DFT (r2SCAN) gives the (110) face of cubic MnFe intermetallic in Pm-3m, #221 a work function of 4.56 eV.
r2SCAN+U predicts that MoBO3 in P63/m has a theoretical least direct gap of 4.00 eV and a theoretical band gap with spin-orbit coupling of 3.80 eV.
DFT (r2SCAN) predicts that tetragonal LaZn<sub>10</sub>Al intermetallic in I4<sub>1</sub>/amd, #141 has a magnetic moment of 0.00 μB/atom.
DFT-PBEsol predicts that trigonal Ta<sub>4</sub>CN<sub>3</sub> in P-3m1, #164 has a formation energy of -1.14 eV/atom.
hybrid DFT (HSE06) gives HgCN2 in P21/c a theoretical least direct gap of 3.48 eV and a theoretical band gap with spin-orbit coupling of 3.24 eV.
hybrid DFT (HSE06) gives monoclinic Zn<sub>2</sub>P<sub>2</sub>O<sub>7</sub> in C2, #5 a volume of 14.6 Å³/atom. When Zn2P2O7 (C2/c) is measured, the volume is 11.02 Å³/atom (350 K, diffraction).
DFT (r2SCAN) predicts that tetragonal LaAgCd<sub>10</sub> intermetallic in I4<sub>1</sub>/amd, #141 has a density of 8.55 g/cm³, an energy above competing phases of 30 meV/atom, a cohesive energy of 1.64 eV/atom and a states at Fermi level of 0.23 per eV per atom.
r2SCAN, from the optical spectrum gives cubic Li<sub>16</sub>Cu<sub>32</sub>GaGe<sub>3</sub>Si<sub>12</sub> in Im-3m, #229 a plasma energy of the free electrons of 5.92 eV.